Calculations on CuHg2CdGaTe5 (C2221) (temperature: 300) with Boltzmann equation in r2SCAN+rVV10 yield a mean lattice thermal conductivity at 300 K by the Boltzmann equation in r2SCAN of 0.75 W/(m K), a lattice thermal conductivity in its worst direction at 300 K by the Boltzmann equation in r2SCAN of 0.51 W/(m K), a ratio of the best direction's lattice thermal conductivity to the worst's at 300 K by the Boltzmann equation in r2SCAN of 1.80, a mean width of the phonons, as a share of their frequency, in r2SCAN with dispersion forces at 300 K of 4.1 % and a share of the lattice thermal conductivity that is tunnelling between modes at 300 K by the Boltzmann equation in r2SCAN of 15.76 %.
Calculations on Ta2Nb2In (I4/mmm) with r2SCAN yield a volume of 18.7 Å³ per atom.
Calculations on ThSnN (P4/nmm) with r2SCAN+rVV10 yield a spin polarisation of the current, negative for the minority spin of 0.00 %, a root-mean-square Fermi velocity of 9.00 10⁵ m/s, a lowest plasma frequency of any direction of 1.73 eV, a resistivity times mean free path of 23.4 10⁻¹⁶ Ω m², a resistivity times mean free path, along the best axis of 17.2 10⁻¹⁶ Ω m² and a resistivity times mean free path, along the worst axis of 85.6 10⁻¹⁶ Ω m².
With r2SCAN+U, we obtain for olivine lithium nickel phosphate a volume of 9.8 Å³ per atom. Experimentally, LiNiPO4 (Pnma) has a volume of 9.81 Å³/atom (diffraction).
With r2SCAN, we obtain for GaP (gallium(III) phosphide) (P63/mmc) a bulk modulus of 97 GPa. As measured, GaP (F-43m) has a bulk modulus of 88.7 GPa.
Calculations on TiSi2O6 (C2) with r2SCAN yield a bulk modulus of 23 GPa.
With r2SCAN, we obtain for the (110) face of AgCuO2 (P21/c) a work function of 5.34 eV.
With r2SCAN, we obtain for Cs5SnP3 (P21/c) a formation energy of -0.47 eV per atom.
Calculations on LiSrCuSiS4 (P1) with r2SCAN yield a density of 3.12 g/cm³ and a cohesive energy of 4.24 eV/atom.
Calculations on MgSiN2 (magnesium silicon nitride) (P-4m2) with r2SCAN yield a formation energy of -1.20 eV per atom.
Calculations on Ge3Te5S (Cc) with r2SCAN yield a volume of 36.6 Å³ per atom.
With r2SCAN+rVV10, we obtain for Mg4TeSe3 (R3m) a density of 3.45 g/cm³, an energy above competing phases of 37 meV/atom and a cohesive energy of 3.56 eV/atom.